Computed values

1. sphalerite (zinc sulphide), uniaxially strained by +3% along [001]: HSE06@PBE calculated band-gap energy 3.30 eV [measured: unstrained ZnS (β, F-43m): band gap = 3.6 eV (0 K)]
2. BaGaGeH (P3m1, #156): revPBE calculated band-gap energy 0.31 eV
3. Heusler LiAg2Sn: r2SCAN meta-GGA calculated band-gap energy 0.00 eV
4. TiSiC2 (R3m, #160): GGA-PBEsol calculated band-gap energy 1.22 eV
5. rubidium chloride (R-3m, #166): HSE06@PBE calculated band-gap energy 6.44 eV [measured: RbCl (NaCl type, Fm-3m): band gap = 8.2 eV]
6. MgZnSe2 (P3m1): HSE03 calculated band-gap energy 2.58 eV
7. D022 titanium trialuminide: GGA-PBEsol calculated band-gap energy 0.00 eV [measured: TiAl3 (phase not stated): band gap = 0 eV (metallic, no gap)]
8. VNbN2 (P-6m2, #187): revPBE calculated band-gap energy 0.00 eV
9. Be2C (Fm-3m): PBE0@PBE calculated band-gap energy 2.54 eV
10. 3C-SiC (F-43m): GW (G0W0 from PBE) calculated band-gap energy 2.22 eV [measured: band gap = 2.3 eV (β (cubic, 3C))]
11. KO3Br (R3m, #160), +3.6% (0001) biaxial strain, out-of-plane dimension fixed: HSE06 hybrid DFT (remark: doubtful: the step to a band edge, which was taken from another method's bands, may not hold here) calculated band-gap energy 5.41 eV
12. half-Heusler ScAuSn (F-43m): GGA-PBEsol (remark: doubtful: the gap is so narrow that the bands may be crossed or inverted) calculated band-gap energy 0.14 eV
13. rutile osmium dioxide: vdW-DF-C09 calculated band-gap energy 0.00 eV
14. α-quartz SiO2 (P3121), -1% biaxial strain in the (0001) plane: DFT-LDA calculated band-gap energy 5.76 eV [measured: unstrained SiO2 (quartz, P3121): band gap = 9.0 eV (approximate)]
15. MgO (Fm-3m), +4.5% shear strain between [001] and [110]: GW (G0W0 from PBE) calculated band-gap energy 6.95 eV [measured: unstrained MgO (rocksalt, Fm-3m): band gap = 7.77 eV (300 K)]
16. InAlN2 (R-3m): GGA-PBE calculated band-gap energy 1.99 eV [measured: Al0.5In0.5N (alloy, wurtzite, P63mc): optical gap = 2.56 eV (film, sputtered on sapphire, degenerate n-type 10^20-10^21 cm-3, Burstein-Moss shifted)]
17. zinc blende indium phosphide (F-43m, #216), biaxially strained by +0.75% in the (001) plane: GW (G0W0 from LDA) calculated band-gap energy 1.16 eV [measured: unstrained InP (F-43m): band gap = 1.41 eV (direct)]
18. Li2AuSn (F-43m, #216): WC calculated band-gap energy 0.00 eV
19. NaCl-type barium selenide: GW (G0W0 from LDA) calculated band-gap energy 2.86 eV [measured: band gap = 3.7 eV]
20. calcium magnesium nitride (P-3m1, #164): HSE06@PBE calculated band-gap energy 3.27 eV [measured: band gap = 3.2 eV (trigonal P-3m1, powder, 300 K, diffuse reflectance)]
21. ScGaN2 (R-3m, #166), at 16 GPa: TASK calculated band-gap energy 2.20 eV
22. LuTlSe2 (R-3m, #166): HSE06 hybrid DFT calculated band-gap energy 1.55 eV
23. ZrTiN2 (P4/nmm, #129), superlattice with a 2 + 2 repeat: PBE+SOC calculated band-gap energy 0.00 eV
24. rhombohedral germanium telluride, at 4.5 GPa: GW (G0W0 from PBEsol) (remark: doubtful: the gap is so narrow that the bands may be crossed or inverted) calculated band-gap energy 0.09 eV [measured: GeTe (R3m) at ambient pressure: optical gap = 0.8 eV (crystalline, approximate absorption edge, probably Burstein-shifted above the true gap)]
25. rock-salt SrSe (Fm-3m), -0.75% uniaxial strain along [001]: HSE06 hybrid DFT calculated band-gap energy 2.99 eV [measured: unstrained SrSe (NaCl type, Fm-3m): optical gap = 3.73 eV (300 K, absorption edge)]
26. matlockite-type BaFCl: PBE0@PBE calculated band-gap energy 7.61 eV
27. GeSi3 (P3m1), -1.5% uniaxial strain along [0001]: HSE06@PBE calculated band-gap energy 0.85 eV
28. HfMoCN (P3m1, #156): DFT-LDA calculated band-gap energy 0.00 eV
29. GeSi5 (I-4m2, #119): GGA-PBEsol calculated band-gap energy 0.43 eV
30. antifluorite lithium telluride: PBE0 calculated band-gap energy 3.84 eV
31. rock salt magnesium selenide: GW (G0W0 from PBE) calculated band-gap energy 2.97 eV [measured: MgSe (zinc blende, F-43m): band gap = 4.05 eV (300 K)]
32. HT-LCO, at 1.5 GPa: WC calculated band-gap energy 1.02 eV